First-principles data

V2MoTiN4 in P-6m2 by MACE-MPA-0 (machine-learned potential) → bulk modulus 359 GPa
α-CF₄ in C2/c, at 2 GPa by r2SCAN+D3(BJ) → volume 10.6 Å³ per atom [experiment: CF4 (C2/c) at ambient pressure: volume 13.32 Å³/atom (diffraction)]
TlAlW₂O₈ in P3̄m1 by HSE06 hybrid DFT → calculated band gap 6.29 eV
C₁₄H₁₄N₄O₄ in P1̄ by rVV10 → volume 9.2 Å³ per atom [experiment: volume 9.93 Å³/atom (298 K, diffraction)]
SrRh₂S₆ in P3̄1m by BLYP → density of states within about 0.2 eV of the Fermi level 0.435 states/eV per atom
MnPd3Ni12 in P4/mmm by r2SCAN+rVV10 → net magnetic moment 0.85 μB per atom
HfWSi in P-62m by optPBE-vdW → formation energy -0.46 eV per atom
B4NP2As in Pmm2, at 2 GPa by r2SCAN+D3(BJ) → volume 13.9 Å³ per atom
TaNbIr in Fmmm by HSEsol → volume 16.9 Å³ per atom
GeCO₄ in I4̄ by vdW-DF-cx → bulk modulus 67 GPa
Nb₃Au₂ in I4/mmm by DFT-LDA → density of states within about 0.2 eV of the Fermi level 0.708 states/eV per atom
Ag₂O in R3̄m by vdW-DF-cx → density of states within about 0.2 eV of the Fermi level 0.702 states/eV per atom
TlH2N in P21/m, +0.5% biaxial strain in the (001) plane by r2SCAN+rVV10 → hole mass (harmonic mean over directions) 0.781 m_e, energy relative to the unstrained cell -0.041 meV/atom, mean in-plane stress, positive in tension 0.207 GPa
Li2MgNi3H9 in P-3m1 by PET-OMat-S (machine-learned potential) → volume 7.0 Å³ per atom
Mn₂Ge in P6₃/mmc, +0.75% equibiaxial strain in (0001) by optPBE-vdW → density of states within about 0.2 eV of the Fermi level 0.964 states/eV per atom, spin polarisation near the Fermi level -16.20 %, largest spin moment on one atom 2.212 μB
AuNi₄In in Cmmm by r2SCAN+rVV10 → volume 12.9 Å³ per atom
BaSn₂Te₃ in P3̄m1, ordered, space group P3̄m1, 17% unlike pairs by DFT (PBEsol) → formation energy -0.75 eV per atom
GeTiO₃ in P4mm, at 8 GPa by HSEsol → calculated band gap 2.52 eV
PtTa₂S₂Se₄ in P3m1 by rev-vdW-DF2 → density of states within about 0.2 eV of the Fermi level 0.767 states/eV per atom
CaPbC₂O₆ in R3̄ by DFT (PBEsol) (remark: without LO-TO splitting) → highest zone-center phonon frequency 1417 cm⁻¹
C₆H₆N₄O₂ in P1̄ by HISS → calculated smallest direct gap 4.769 eV
NbMoAl₆ in P4/mmm, -3% strain applied along the [001] axis by r2SCAN meta-GGA → lattice constant a 3.835 Å, lattice constant c 8.190 Å, density 4.834 g/cm³, mean distance to the nearest neighbour 2.712 Å, shortest distance from Mo to its first shell of neighbours 2.712 Å, longest distance from Mo to its first shell of neighbours 2.780 Å
CBrAs in R3m by rVV10 (remark: without LO-TO splitting) → highest zone-center phonon frequency 1206 cm⁻¹
Cd₄Zn₃S₆Se in R3m by DFT (PBEsol) → mean electron effective mass 0.12 electron masses